rock-salt calcium oxide (Fm-3m, No. 225) / GGA-PBEsol / enthalpy of formation -3.07 eV per atom; vs experiment: formation enthalpy = -151.7 kcal/mol (rock salt)
ordered PbS0.5Se0.5 (11-20) (R-3m, No. 166), 8.5 Å slab / HSE06@PBE / E_vac − E_CBM 3.27 eV
ordered Sn0.5Si0.5O2 (C2221, No. 20), Bi at the Sn position (Bi(Sn)), site fraction 1/4 / r²SCAN / cell parameter a 7.409 angstrom / b lattice parameter 7.021 angstrom / c 7.669 angstrom / average nearest-neighbor distance at the 4-coordinate dopant site 2.108 angstrom / lattice volume change on a per-atom basis 3.159 %
SnGeSi2O8 (Pm) / WC / calculated widest gap in the density of states around E_F 2.334 eV / calculated HOMO-LUMO energy gap ΔE_HL 2.334 eV
Be4Se3S (P-43m) / r²SCAN / max. Γ phonon freq. (computed cell) 627.1 cm-1 / ΔH_mix relative to BeSe (F-43m) and BeS (F-43m) 11.37 meV per atom
CaAl2Si2-type BaCd2As2 (P-3m1), (10-11) surface, 10.4 Å film / r²SCAN / calculated electronic band gap 0.66 eV; vs experiment: bulk BaCd2As2 (P-3m1): band gap = 0.73 eV (powder, photoluminescence)
AlCu (11-20) (P-6m2, No. 187), 7.0 Å slab / GGA-PBE / surface formation energy 1.06 J/m2
Al2Ru (110) (Fm-3m, No. 225), 10.2 Å slab / PET-OMat-S (machine-learned potential) / surface formation energy 1.36 J/m2
6H-zinc sulfide (10-10), 11.1 Å slab / r²SCAN / VBM depth below vacuum 5.35 eV; vs experiment: ZnS (phase not stated): ionisation energy = 7.5 eV
CdHgSSe (R3m, No. 160), neutral Cd vacancy (V(Cd)), relative to the pure elements, supercell of 28 atoms / r²SCAN / energy of formation 3.63 eV
GaAl2As3 (I-4m2), neutral Al-on-Ga antisite, 30-atom cell / GGA-PBEsol / calculated widest gap in the density of states around E_F 1.333 eV / calculated HOMO-LUMO energy gap ΔE_HL 1.333 eV
ZrTi2N3 (Immm, No. 71) / vdW-DF-cx / density of states N(E) averaged over approximately E_F ± 0.4 eV 0.423 states/eV per atom
tetragonal γ-lithium aluminate (001), 9.4 Å slab / revPBE+D3(BJ) (remark: doubtful: it includes the strain energy of another functional's geometry) / surface formation energy 2.22 J/m2
tetragonal silver gallium sulfide (110), 4.1 Å slab / GGA-PBE / calculated electronic band gap 2.43 eV; vs experiment: bulk AgGaS2 (I-42d): band gap = 2.56 eV
In3Ga2P3As2 (Imm2, No. 44), neutral In vacancy (V(In)) (site 2 of 3), relative to the pure elements, supercell of 30 atoms / PET-OMat-S (machine-learned potential) / energy of formation 3.25 eV
A15 Zr3Sn (Pm-3n) / r²SCAN / cell parameter a 5.635 angstrom; vs experiment: a = 5.63 Å (diffraction)